Calculated properties

- PbFCl-type LaSF: DFT (PBEsol) (remark: without LO-TO splitting) highest phonon wavenumber at q = 0 (without LO–TO splitting) 335 cm^-1
- ZrSnO4 [Cmmm], superlattice, 1/1 stacking: DFT (PBEsol) isotropic average of the lattice thermal conductivity tensor at 300 K 26.11 W/m-K, average lattice thermal conductivity of the isotopically pure crystal at 300 K 26.79 W/m-K
- L12 ZrRh3 [Pm-3m], +2.4% biaxial strain in the (111) plane: PET-MAD-S 1.6 (machine-learned potential) volume 15.7 Å^3/atom; vs observed: unstrained ZrRh3 (Pm-3m): volume 15.06 Å³/atom (diffraction)
- ScSeF [C2/m], (001) plane strained biaxially by +0.75%: r2SCAN+D3(BJ) E_strain 0.803 meV/atom, mean in-plane stress (negative in compression) 0.968 GPa
- InSnSb2 [Cmmm]: DFT (PBEsol) crystal density 7.089 g/cm^3, average nearest-neighbor distance 3.006 angstrom, unit-cell parameter a 6.012 angstrom, b 8.592 angstrom, unit-cell edge length c 4.326 angstrom, average nearest-neighbor distance at the 6-coordinate In site 3.032 angstrom
- ordered Mg0.25Cd1.75C [P-43m]: DFT (LDA) (remark: doubtful: it includes the strain energy of another functional's geometry) E_mix (ref. Mg2C and Cd2C, both Fm-3m) -11.27 meV/atom
- NbRu7 [P-6m2]: SevenNet-0 (machine-learned potential) (remark: without LO-TO splitting) highest phonon wavenumber at q = 0 (without LO–TO splitting) 230 cm^-1
- Nb2C [Pnnm]: DFT (PBEsol) dimensionless electron–phonon coupling λel-ph 0.313, electron mean free path λ (300 K) 7.755 nm
- K2LiF3 [C2/c]: hybrid DFT (HSE06) formation energy -2.77 eV/atom
- Zn3CdO2S2 [C2]: hybrid DFT (HSE06) crystal density 5.082 g/cm^3, average nearest-neighbor distance 2.106 angstrom, unit-cell parameter a 11.15 angstrom, b 5.087 angstrom, unit-cell edge length c 5.164 angstrom, interaxial angle β in the conventional cell 115.5 °
- AlB2-type TiB2 [P6/mmm]: DFT (r2SCAN) lowest zone-center optical phonon frequency (negative if imaginary) 520.0 cm^-1
- RuPSe [P21/c]: PET-OMat-S (machine-learned potential) (remark: without LO-TO splitting) highest phonon wavenumber at q = 0 (without LO–TO splitting) 375 cm^-1
- FeCu4In [F-43m]: PBEsol+DMFT (remark: not the ground state) largest lasting magnetic moment of any d shell in the paramagnetic regime 2.581 Bohr magnetons, max. instantaneous d moment 2.734 Bohr magnetons
- LaPdP [I41md]: DFT (LDA) volume 20.2 Å^3/atom
- LiC2HO2 [P-1], -1.5% uniaxial strain parallel to [100]: DFT (r2SCAN) lowest zone-center optical phonon frequency (negative if imaginary) 106.9 cm^-1, one-third of the trace of the high-frequency dielectric tensor 2.675, n∞ (orientational average) 1.636
- HfCuCd [P4/nmm]: hybrid DFT (HSE06) computed bandgap 0.00 eV
- TiMnRhSn [F-43m]: HISS volume 14.5 Å^3/atom
- Ir2MgGa [Fm-3m]: HSEsol volume 13.7 Å^3/atom
- ordered TaW0.5Mo0.5 [P4/mmm]: DFT (r2SCAN) unit-cell parameter a 3.219 angstrom, unit-cell edge length c 6.446 angstrom, crystal density 15.95 g/cm^3, average nearest-neighbor distance 2.787 angstrom, average distance from Ta to its 8 nearest neighbors 2.789 angstrom
- TiHf4AlC2 [P-6m2]: r2SCAN+SOC volume 16.6 Å^3/atom
- Cs4H4TeSSe2 [Cm]: DFT (PBEsol) average nearest-neighbor distance for sulfur atoms 1.363 angstrom, average nearest-neighbor distance for tellurium atoms 1.679 angstrom
- LaYO2 [R-3m], 1.5 GPa: DFT (r2SCAN) lowest zone-center optical phonon frequency (negative if imaginary) 96.25 cm^-1
- BeMn4Se2Te3 [Cm], on the lattice of BeCd4Se2Te3: hybrid DFT (HSE06) average nearest-neighbor distance 2.578 angstrom, average nearest-neighbor distance at the 4-coordinate Mn site 2.740 angstrom
- SnHfSi2O8 [P2/m], keeping the SnGeSi2O8 lattice: AM05 computed bandgap 2.04 eV
- Mg2HgZnSe4 [Pmm2]: DFT (PBEsol) bulk elastic modulus 52 GPa
- 2H-WS2 [P63/mmc], +0.75% biaxial strain in the (0001) plane: GFN1-xTB (tight binding) (remark: doubtful: it relaxed to a cell whose proportions differ from the given one's by over 8%) E_strain 1.408 meV/atom, mean in-plane stress (negative in compression) 1.732 GPa
- SnGeCO6 [P312]: hybrid DFT (HSE06) formation energy -0.74 eV/atom
- lonsdaleite (C) [P63/mmc]: DFT (r2SCAN) elastic constant C44 485.8 GPa, maximum zone-centre vibrational frequency of the computational cell 1328 cm^-1, polycrystalline Poisson's ratio ν (Hill average) 0.064, polycrystalline longitudinal sound velocity 18.39 km/s, transverse sound velocity vt of the polycrystalline aggregate 12.55 km/s, ΘD (elastic) 2284 K; vs observed: C (cubic, Fd-3m): longitudinal speed of sound 18.2 km/s; C (diamond, Fd-3m): Poisson's ratio 0.069, transverse speed of sound 12300 m/s, Debye temperature 1860 K (approximate)
- CuInSn [P4/nmm]: vdW-DF3-opt1 (remark: doubtful: it includes the strain energy of another functional's geometry) relative energy E_rel (reference: F-43m structure) 4.71 meV/atom
- ilmenite CdSnO3 [R-3], (10-10) plane strained biaxially by -1.2%: RS-DDH computed bandgap 3.36 eV; vs observed: unstrained CdSnO3 (ilmenite, R-3): band gap 3.07 eV
- InGaAlBSb4 [Pm]: DFT (r2SCAN) average distance from Al to its 4 nearest neighbors 2.640 angstrom, average distance from B to its 4 nearest neighbors 2.429 angstrom
- Zr2VRe [R-3m]: optB86b-vdW near-Fermi-level density of states (DOS, window half-width ≈ 0.4 eV) 0.946 states/eV per atom, highest spin moment of any atom 1.932 Bohr magnetons